Calculated properties

When Co2PI (P-6m2, #187) is calculated with GGA-PBE, the lattice constant a is 3.389 angstrom, the lattice parameter c is 6.421 angstrom, the crystallographic density Dx is 7.167 g/cm^3, the avg. NN distance rNN is 2.419 angstrom, the minimum first-shell coordination distance d_min of P is 2.285 angstrom and the first-shell P bond distance (max.) is 2.285 angstrom.

When CrS2 (P-3m1, #164) is calculated with rev-vdW-DF2, the D(E) averaged from about 0.2 eV below to about 0.2 eV above EF is 0.663 states/eV per atom, the ⟨vF⟩ is 2.687 10⁵ m/s, the spin polarization ratio near the Fermi energy is 85.73 % and the maximum atom-resolved spin moment is 2.298 Bohr magnetons.

When CrN (I4/mmm) is calculated with GGA-PBEsol, the lattice constant a is 2.884 angstrom, the lattice parameter c is 4.062 angstrom, the crystallographic density Dx is 6.489 g/cm^3, the avg. NN distance rNN is 2.031 angstrom, the minimum first-shell coordination distance d_min of N is 2.031 angstrom and the first-shell N bond distance (max.) is 2.039 angstrom. Measurements on CrN (NaCl type, Fm-3m) find a density of 6.1 g/cm³ (X-ray density, X-ray powder diffraction).

We ran r2SCAN meta-GGA on TiSi (Cmmm) (+1.5% biaxial strain in the (001) plane) and found that its calculated E_gap is 0.00 eV. Experimentally, unstrained TiSi (Pnma) has a band gap of 0 eV (metallic, no gap).

When ordered Ga0.4Al0.6P0.6As0.4 (Cm, #8) (under biaxial strain of -3% in the (100) plane) is calculated with SevenNet-0 (machine-learned potential), the energy relative to the unstrained structure is 16.14 meV atom⁻¹ and the average in-plane stress (σxx + σyy)/2 (tensile > 0) is -3.992 GPa.

When PbFCl (F-43m, #216) (using the BaFCl cell parameters) is calculated with DFT-LDA, the calculated E_gap is 3.54 eV. In experiments on unstrained PbFCl (P4/nmm), the optical gap is 4.59 eV (single crystal, transmission edge).

We ran GGA-PBE on Ti3GeO8 (Cmmm) (-1.2% biaxial strain in the (010) plane) and found that its direction-averaged hole mass mh (harmonic mean) is 2.182 m0, its energy relative to the unstrained structure is 5.654 meV atom⁻¹ and its average in-plane stress (σxx + σyy)/2 (tensile > 0) is -7.249 GPa.

We ran DFT-LDA on GeBiSbS4 (R3m, #160) and found that its formation energy from the elements is -0.31 eV per atom.

When NiCu2 (Immm, #71) is calculated with GGA-PBEsol, the D(E) averaged from about 0.2 eV below to about 0.2 eV above EF is 0.586 states/eV per atom and the ⟨vF⟩ is 4.524 10⁵ m/s.

We ran PET-OMat-S (machine-learned potential) on YSc3O6 (R3) (+1.5% biaxial strain in the (11-20) plane) and found that its atomic volume is 12.8 Å3/atom.

We ran GLLB-SC on ordered Hf0.75Zr0.25O2 (Amm2, #38) (+2% [001] uniaxial strain) and found that its calculated lowest direct bandgap is 7.768 eV.

When NbAs (I41md, #109) is calculated with GGA-PBEsol, the lowest ω_opt(Γ) (< 0 if imaginary) is 150.2 1/cm.